Calculated properties

When titanium dioxide (space group No. 227) ((001) in-plane biaxial strain of +0.75%) is calculated with Buckingham (force field), the strain energy is 0.250 meV per atom and the mean in-plane stress (negative in compression) is 0.211 GPa. When KAg$_2$PS$_4$ (space group No. 121) ((100) in-plane biaxial strain of +3%) is calculated with PET-MAD-S 1.6 (machine-learned potential), the strain energy is 5.488 meV per atom and the mean in-plane stress (negative in compression) is 1.219 GPa. When InGa$_5$P$_3$As$_3$ (space group No. 156) (P = 3 GPa) is calculated with WC, the electron band mass is 0.05 mₑ. We ran PBE+U on Co$_5$B$_3$O$_9$F (space group No. 8) and found that its computed E$_{CBM}$ − E$_{VBM}$ over the mesh k-points only (may exceed the true E$_g$, taken as 0 if below 0.1 eV) is 2.66 eV. We ran GGA-PBE on rock-salt TaC (space group Fm-3m) and found that its electronic density of states near the Fermi level (within about 0.2 eV) is 0.322 states/eV per atom and its ⟨v$_F$⟩ is 9.456 10⁵ m/s. When In$_5$Ga$_3$Se$_6$S$_2$ (space group No. 156) is calculated with HSE06@PBE, the computed VBM–CBM gap is 1.16 eV. When Na2KVF6 (space group Fm-3m) is calculated with GGA-PBEsol, the mass density is 2.532 g cm⁻³, the average distance from each atom to its closest neighbor is 2.208 angstrom, the a-axis length is 8.689 angstrom and the average Na-site bond length (12 nearest neighbors) is 3.082 angstrom. We ran PET-MAD-S 1.6 (machine-learned potential) on LuIn$_3$ (space group No. 221) and found that its volume is 23.4 Å^3/atom. In the lab, it shows a volume of 23.59 Å³/atom (diffraction).